Measurements on GaAs (F-43m) find a thermal conductivity of 46 W/(m K) (typical value). With r2SCAN, we obtain for zinc-blende GaAs a directionally averaged lattice thermal conductivity κL at room temperature of 43.75 W m⁻¹ K⁻¹ and a directionally averaged lattice thermal conductivity at room temperature without isotope scattering of 44.90 W m⁻¹ K⁻¹.
With r2SCAN, we obtain for MgZn2O3 in P3m1 a directionally averaged lattice thermal conductivity κL at room temperature of 36.65 W m⁻¹ K⁻¹, a phonon thermal conductivity κph in the plane normal to c at room temperature of 40.49 W m⁻¹ K⁻¹, a lattice contribution to the c-axis thermal conductivity at room temperature of 28.99 W m⁻¹ K⁻¹ and a directionally averaged lattice thermal conductivity at room temperature without isotope scattering of 39.62 W m⁻¹ K⁻¹.
With PET-MAD-S 1.6 (machine-learned potential), we obtain for GeSi2 in I41/amd a directionally averaged lattice thermal conductivity κL at room temperature of 66.12 W m⁻¹ K⁻¹, a phonon thermal conductivity κph in the plane normal to c at room temperature of 76.96 W m⁻¹ K⁻¹, a lattice contribution to the c-axis thermal conductivity at room temperature of 44.44 W m⁻¹ K⁻¹ and a directionally averaged lattice thermal conductivity at room temperature without isotope scattering of 77.24 W m⁻¹ K⁻¹.
With r2SCAN, we obtain for Hg2 Mg1 Se2 Te1 in Imm2 (remark: doubtful) a directionally averaged lattice thermal conductivity κL at room temperature of 0.717 W m⁻¹ K⁻¹ and a directionally averaged lattice thermal conductivity at room temperature without isotope scattering of 0.720 W m⁻¹ K⁻¹.
With PET-OMat-S (machine-learned potential), we obtain for Ge1 N8 Si5 in F-43m (-0.8% uniaxial strain along [111]) a directionally averaged lattice thermal conductivity κL at room temperature of 69.09 W m⁻¹ K⁻¹, a phonon thermal conductivity κph in the plane normal to c at room temperature of 69.01 W m⁻¹ K⁻¹, a lattice contribution to the c-axis thermal conductivity at room temperature of 69.24 W m⁻¹ K⁻¹ and a directionally averaged lattice thermal conductivity at room temperature without isotope scattering of 73.94 W m⁻¹ K⁻¹.
With PET-OMat-S (machine-learned potential), we obtain for Al1 B2 N3 in Cmc21 a directionally averaged lattice thermal conductivity κL at room temperature of 99.25 W m⁻¹ K⁻¹ and a directionally averaged lattice thermal conductivity at room temperature without isotope scattering of 103.9 W m⁻¹ K⁻¹.
Calculations on As5 Ga8 Sb3 in I-4m2 with r2SCAN yield a directionally averaged lattice thermal conductivity κL at room temperature of 22.54 W m⁻¹ K⁻¹, a phonon thermal conductivity κph in the plane normal to c at room temperature of 22.48 W m⁻¹ K⁻¹, a lattice contribution to the c-axis thermal conductivity at room temperature of 22.66 W m⁻¹ K⁻¹ and a directionally averaged lattice thermal conductivity at room temperature without isotope scattering of 22.93 W m⁻¹ K⁻¹.
Measurements on Ge0.875Sn0.125 (alloy, Fd-3m) find a thermal conductivity of 5.2 W/(m K) (film, 700 nm, 295 K, Raman thermometry). Calculations on Ge7 Sn1 in Pmm2 with PET-OMat-S (machine-learned potential) yield a directionally averaged lattice thermal conductivity κL at room temperature of 21.16 W m⁻¹ K⁻¹ and a directionally averaged lattice thermal conductivity at room temperature without isotope scattering of 22.78 W m⁻¹ K⁻¹.